Simulation summary

In4SnGe3O14 (space group #166) was studied in r²SCAN, where its net spin moment equals 0.00 Bohr magnetons per atom.

Na2CoIrS4 (space group #10) was studied in r²SCAN+rVV10, where its enthalpy of formation equals -0.84 eV per atom.

Within r²SCAN, the (111) surface of MgNi2 (space group Fd-3m) is found to have a surface energy per unit area of 1.86 J m⁻².

Within RPBE harmonic vibrations, Pd3Zn/Ir(111) under +0.5% strain at 240 °C is found to have a ν_C–O (on-top CO) of 2049 cm⁻¹.

Within r²SCAN+rVV10, Ba3Al2Si2H4 (space group R-3m) is found to have a volume per atom of 20.7 Å³ per atom.

Cs2KBiCl6 (space group P21/c) was studied in G0W0@r²SCAN (with r²SCAN's spin-orbit coupling added), where its calculated spin-orbit-corrected G0W0 minimum direct gap equals 5.48 eV and its lowest direct bandgap relative to the fundamental bandgap (one-shot GW with spin-orbit interaction) equals 0.02 eV.

Within the Wannier-Mott model (on r²SCAN's masses and permittivity), Ba2BiInO6 (space group R-3) is found to have a calculated binding energy of the exciton associated with the optical gap of 0.13 eV.

Within r²SCAN+rVV10, ZrAsSe (space group P4/nmm) is found to have a net spin moment of 0.00 Bohr magnetons per atom.

SnO(SO4) (space group #15) was studied in r²SCAN, where its theoretical density equals 4.15 g/cm3 and its cohesion energy equals 4.43 eV per atom.

D023 ZrAl3 (space group #139) was studied in r²SCAN, where its volume per atom equals 17.2 Å³ per atom. In experiments on it, the volume is 17.26 Å³/atom (diffraction).

Ge, doped with 10^19.25 cm⁻³ Ga, grown at 800 °C was studied in r²SCAN, where its decimal logarithm of the hole number density per cubic centimetre equals 19.25 and its acceptor binding energy equals 0.00847 eV.

Within r²SCAN, TiPdPt2 (space group #129) is found to have an enthalpy of formation of -0.79 eV per atom.